First-principles data

[LDA] monoclinic ordered GeS0.5Te0.5 (Cm, No. 8), (100) in-plane biaxial strain of +1.5%: atomic volume = 23 Å3/atom
[r2SCAN] orthorhombic CsZn2GaSe4 (I222, No. 23): directional harmonic mean hole mass ⟨1/mh*⟩⁻¹ = 1.107 m_e
[PBEsol] orthorhombic BePbPAs (I2_12_12_1, No. 24): bulk modulus B = 65 GPa
[SG4] tetragonal Be2PbSiP4 (I-4, No. 82): atomic volume = 18 Å3/atom
[r2SCAN] tetragonal Rb2Ca2PAs (P4mm, No. 99): atomic volume = 34 Å3/atom
[PBEsol] delafossite CuInO2 (R-3m) (remark: without LO-TO splitting): top zone-centre optical mode = 656 cm-1 [experiment: highest zone-centre phonon = 678 cm⁻¹ (3-layer polytype, powder, Raman)]
[r2SCAN+SOC] orthorhombic Ca4Ag3AuSb4 (Imm2, No. 44): computed Eg = 0.0 eV
[PBEsol] triclinic Ba3SrHf2Se4S4 (P1, No. 1): atomic volume = 31 Å3/atom